Compound	Space group	Case	experimental value	Functional	Calculated energy gap [eV]
BaGe₂P₂	P4₂mc	-	-	HSE06	1.24
SrFe2O6	P-31m	-	-	HSE06	2.69
NaLaTiO4	P4/nmm	start: r²SCAN	-	GW (G0W0 from r2SCAN)	4.83
CsEuAsS3	P21/c	-	band gap 2.0 eV	HSE06	2.05
zincospiroffite (Zn₂Te₃O₈)	-	-	band gap 3.75 eV (single crystal, optical absorption)	DD-r2SCANH with spin-orbit coupling	5.69
In₅Au₂Rb	Immm	-	-	r2SCAN	0.00
ZnGeSbAs	Cc	-	-	HSE06	0.77
CdAu₂Th₂	P4/mbm	-	-	r2SCAN	0.00
Ti₂₀Pt₃Ba₂₄SiO₇₂	P3m1	-	-	r2SCAN	2.29
LaSc7Cr8Te8O48	P-1	-	-	r2SCAN+U	2.82
BiSbTe₂S	R3m	-	-	r2SCAN+D4	0.52
Ga₂Cu₂Se₃S	C2	-	CuGaS0.5Se1.5 (alloy, I-42d): band gap 1.87 eV (experimental value quoted from Samanta)	HSEsol	1.59
Mo₄Nb₃Ti₂	P3̄m1	-	-	r2SCAN	0.00
half-Heusler LiMgSb	F-43m	-	-	HSE06	1.44
W₂HfO₈	P2/c	-	-	HSE06	4.86
Nb2Pt3	Immm	-	-	r2SCAN	0.00